According to PBE, a sheet of CdSe (remark: without LO-TO splitting) has a highest phonon wavenumber at q = 0 (without LO–TO splitting) of 202 cm^-1. According to PET-MAD-S 1.6 (machine-learned potential), brookite (titanium dioxide) ((010) biaxial strain, ε = +0.8%) has a strain energy of 1.094 meV/atom and a mean biaxial stress (tension positive) of 2.041 GPa. According to PBE, GeSn2N4 (P21/m) (+1% biaxial strain in the (001) plane) has a strain energy of 1.709 meV/atom and a mean biaxial stress (tension positive) of 1.847 GPa. At the PET-OMAD-S (machine-learned potential) level, hcp Re (P63/mmc) (+1.5% biaxial strain in the (0001) plane) shows a volume of 14.8 Å³ per atom. In experiments on unstrained Re (P63/mmc), the volume is 14.71 Å³/atom (diffraction). At the PBEsol0 level, ScInO3 (R3c) (+2.4% biaxial strain in the (0001) plane) shows a calculated E_g (direct) of 4.880 eV. According to PBE, LuYOsCu intermetallic (F-43m) has a density of states within about 0.2 eV of the Fermi energy of 0.556 states/eV per atom and a mean Fermi velocity ⟨v_F⟩ of 5.491 10⁵ m/s. According to PET-OMat-S (machine-learned potential), Pb2Sn2S3Te (Pmmm) has an incompressibility of 46 GPa. According to PBE+U, Gd4PtPb intermetallic (F-43m) has a total magnetic moment per atom of 5.04 μB/atom. At the PBEsol level, manganese selenide (P63/mmc) (remark: not the ground state) shows a volume of 17.3 Å³ per atom. In the lab, MnSe (P63mc) shows a volume of 24.70 Å³/atom (diffraction). According to Stillinger-Weber (force field), gallium nitride (uniaxial [1-100] strain of -2.4%) has a lowest zone-center optical phonon frequency (negative if imaginary) of 170.7 cm^-1. According to HSE06@PBE, a free-standing 2D crystal of thallium gallium disulfide has a calculated E_g (direct) of 2.140 eV. According to PBE, Gd2SeP (R-3m) (+1.5% biaxial strain parallel to (0001), zero out-of-plane strain) (remark: doubtful) has a density of states within about 0.2 eV of the Fermi energy of 0.589 states/eV per atom. According to rSCAN, 2H-silicon carbide ((0001) biaxial strain, ε = +1.5%) has a strain energy of 8.839 meV/atom and a mean biaxial stress (tension positive) of 8.924 GPa. According to PBEsol, Pt3Al4 (C2/m) (remark: doubtful) has a lattice parameter along the a axis of 11.55 Å, a b of 3.834 Å, a c of 5.768 Å and a conventional-cell β of 110.2 °. At the MACE-MPA-0 (machine-learned potential) level, Fe5Pt3Ni2 (P4/mmm) (at 2.5 GPa) shows a volume of 13.0 Å³ per atom. At the r2SCAN level, ordered Hf0.5Zr0.5O2 (Pc) (-2.4% biaxial strain parallel to (001), zero out-of-plane strain) (remark: doubtful) shows an electron effective mass m* of 1.72 m₀. At the PBE level, the silver copper chloride AgCuCl2 (R3m) shows a lowest zone-center optical phonon frequency (negative if imaginary) of 20.62 cm^-1. At the MACE-MPA-0 (machine-learned potential) level, Cs3RbClI3 (R-3m) (-1% biaxial strain in the (10-10) plane) shows a volume of 45.9 Å³ per atom. According to PW91, Mo3Pt intermetallic (Pm-3m) has an isotropic Poisson ratio (VRH) of 0.307, a polycrystalline longitudinal elastic wave velocity v_l of 5.668 km s⁻¹, an isotropic aggregate V_S of 2.989 km s⁻¹ and a θ_D from the mean sound velocity of 398.3 K. At the PBEsol level, the hafnium zirconium molybdenum nitride Hf2ZrMoN4 (P3m1) ([1-100]–[0001] shear strain: +2.4%) shows a density of states within about 0.2 eV of the Fermi energy of 0.394 states/eV per atom, a strain energy of 3.068 meV/atom and a τ_shear of 3.635 GPa. According to PBE, tetragonal Ruddlesden-Popper Sr3Hf2O7 (I4/mmm) has a volume of 14.9 Å³ per atom. At the CHGNet 0.3.0 (machine-learned potential) level, Ca2NI (R-3m) (uniaxial [11-20] strain of -1%) shows a volume of 23.4 Å³ per atom. At the LDA level, the lithium platinum antimonide Li2PtSb (F-43m) shows a calculated VBM–CBM gap of 0.00 eV. According to PBEsol, ordered Cs0.5Rb0.5Cl (P-3m1) has a lowest zone-center optical phonon frequency (negative if imaginary) of 47.58 cm^-1 and a mean clamped-ion dielectric constant of 2.470. According to SevenNet-0 (machine-learned potential), Pb3GeSn2 (Imm2) (remark: doubtful: it relaxed to a cell whose proportions differ from the given one's by over 8%) has a formation energy of 0.19 eV/atom. According to HSE06@PBE, LuAl3O6 (R3) has a calculated E_g (direct) of 6.739 eV. According to MACE-MPA-0 (machine-learned potential), Ti2TaC2Si (P63mc) ((0001) biaxial strain, ε = +1.5%) has a volume of 12.4 Å³ per atom. According to PBE+D3(BJ), ordered AlSe0.5S0.5 (P-6m2) ((0001) biaxial strain, ε = +0.8%) has a volume of 23.2 Å³ per atom. At the LAK level, M'-YTaO4 (P2/c) shows a calculated E_g (direct) of 5.127 eV. Measurements on YTaO4 (C2/c) find a band gap of 5.0 eV (transmittance). According to revTPSS, the tantalum tungsten nitride TaWN2 (P4/mmm) has a volume of 10.4 Å³ per atom. At the AM05 level, Sn4S2SeTe (Cmmm) shows a volume of 26.4 Å³ per atom. According to PBEsol, hcp cadmium (-4.5% biaxial strain parallel to (10-10), zero out-of-plane strain) has a mean nearest-neighbor separation of 2.809 Å, a smallest first-neighbour distance of cadmium of 2.809 Å and a longest Cd bond length in the first coordination shell of 3.197 Å.